First-principles data

orthorhombic VTi$_3$Si$_4$ (Pmmm, #47) was studied in GGA-PBE, where its enthalpy of formation equals -0.47 eV atom⁻¹. CdZn3O4 (P4/mmm) was studied in r²SCAN, where its enthalpy of formation equals -1.39 eV atom⁻¹. rhombohedral TaNb$_2$HfC$_3$ (R3m, #160) was studied in BLYP (remark: doubtful: it includes the strain energy of another functional's geometry), where its enthalpy of formation equals -0.67 eV atom⁻¹. cubic MoCo$_2$ (Fd$\bar{3}$m, #227) was studied in GGA-PBEsol, where its enthalpy of formation equals 0.00 eV atom⁻¹. monoclinic Y$_6$AlN$_7$ (C2/m, #12) was studied in GGA-PBE, where its enthalpy of formation equals -1.48 eV atom⁻¹. Within GGA-PBEsol, orthorhombic LiLaPbP$_2$ (Pmmm, #47) is found to have an enthalpy of formation of -0.75 eV atom⁻¹. fluorite-type SnO$_2$ (Fm$\bar{3}$m, #225) was studied in r²SCAN, where its enthalpy of formation equals -1.62 eV atom⁻¹. When SnO2 (tetragonal, P42/mnm) is measured, the formation enthalpy is -580.7 kJ/mol (298 K). trigonal Ti$_4$Al$_2$CN (P$\bar{3}$m1, #164) was studied in r²SCAN (remark: doubtful: it includes the strain energy of another functional's geometry), where its enthalpy of formation equals -1.06 eV atom⁻¹. cubic Ac$_2$ZnPb (Fm$\bar{3}$m, #225) was studied in GGA-PBEsol, where its enthalpy of formation equals -0.36 eV atom⁻¹. hexagonal ordered Si$_{0.5}$Ge$_{0.5}$ (P$\bar{6}$m2, #187) was studied in SCAN (remark: doubtful: it includes the strain energy of another functional's geometry), where its enthalpy of formation equals 0.03 eV atom⁻¹. cubic Zr$_3$SiO$_8$ (P$\bar{4}$3m, #215) was studied in GGA-PBEsol, where its enthalpy of formation equals -3.38 eV atom⁻¹. orthorhombic Pd$_3$Pt$_3$Si$_2$ (Pmmm, #47) was studied in r²SCAN+rVV10 (remark: doubtful: it includes the strain energy of another functional's geometry), where its enthalpy of formation equals -0.39 eV atom⁻¹. tetragonal Co$_2$GePd$_2$Si$_5$ (P4mm, #99) was studied in MACE-MPA-0 (machine-learned potential) (remark: doubtful: it relaxed to a cell whose proportions differ from the given one's by over 8%), where its enthalpy of formation equals -0.19 eV atom⁻¹. hexagonal Ti$_2$MoC$_2$Si (P6$_3$mc, #186) was studied in PET-MAD-S 1.6 (machine-learned potential), where its enthalpy of formation equals -0.75 eV atom⁻¹. lithium niobate-type MgTiO$_3$ was studied in GGA-PBE (remark: doubtful: it includes the strain energy of another functional's geometry), where its enthalpy of formation equals -2.92 eV atom⁻¹. As measured, MgTiO3 (R-3) has a formation enthalpy of -1570 kJ/mol (298 K, Kubaschewski's thermochemical tables). tetragonal KLaTi$_2$O$_6$ (P4/mmm, #123) was studied in revTPSS (remark: doubtful: it includes the strain energy of another functional's geometry), where its enthalpy of formation equals -3.09 eV atom⁻¹. hexagonal CsHgBr$_3$ (P6$_3$/mmc, #194) was studied in GGA-PBEsol, where its enthalpy of formation equals -1.14 eV atom⁻¹. Within PBE+D4, InAu3Se2 (Pmmm) (remark: doubtful: it includes the strain energy of another functional's geometry) is found to have an enthalpy of formation of 0.34 eV atom⁻¹. orthorhombic Ag$_3$Cu$_3$In$_2$ (Pmm2, #25) was studied in GGA-PBEsol (remark: doubtful: it includes the strain energy of another functional's geometry), where its enthalpy of formation equals 0.03 eV atom⁻¹. chalcopyrite CdSnP2 (I-42d) was studied in GGA-PBEsol, where its enthalpy of formation equals -0.09 eV atom⁻¹. Experimentally, it has a formation enthalpy of -89.8 kJ/mol. cubic Li$_3$Ga (Fm$\bar{3}$m, #225) was studied in PW91, where its enthalpy of formation equals -0.22 eV atom⁻¹. Hf5NbN6 (P-3m1) was studied in GGA-PBE, where its enthalpy of formation equals -1.63 eV atom⁻¹. Within PBE+D3(BJ), WMo3Se7Te (P3m1) is found to have an enthalpy of formation of -0.58 eV atom⁻¹. Pt2GeSi (P21/m) was studied in r²SCAN (remark: doubtful: it includes the strain energy of another functional's geometry), where its enthalpy of formation equals -0.59 eV atom⁻¹. Within GGA-PBEsol, trigonal LiAuB$_2$C$_2$ (P$\bar{3}$m1, #164) (remark: doubtful: it includes the strain energy of another functional's geometry) is found to have an enthalpy of formation of 0.07 eV atom⁻¹. Within r²SCAN, trigonal Ba$_2$CaHf$_3$O$_9$ (P$\bar{3}$m1, #164) (remark: doubtful) is found to have an enthalpy of formation of -3.59 eV atom⁻¹. tetragonal Ca$_2$TiNiO$_6$ (P4/mmm, #123) was studied in GGA-PBEsol, where its enthalpy of formation equals -2.43 eV atom⁻¹. Within GGA-PBEsol, hexagonal Ba$_6$AgIn (P$\bar{6}$m2, #187) is found to have an enthalpy of formation of -0.08 eV atom⁻¹. Within LDA, Mn2PdCo (Pmmm) (remark: not the ground state) is found to have an enthalpy of formation of 0.33 eV atom⁻¹. Lu2TaNbO8 (Immm) was studied in MACE-MPA-0 (machine-learned potential), where its enthalpy of formation equals -3.30 eV atom⁻¹. cubic CoNi (Fd$\bar{3}$m, #227) was studied in BLYP (remark: doubtful: it includes the strain energy of another functional's geometry), where its enthalpy of formation equals 0.06 eV atom⁻¹. hexagonal TiCuSn (P6$_3$mc, #186) was studied in GGA-PBE, where its enthalpy of formation equals -0.17 eV atom⁻¹.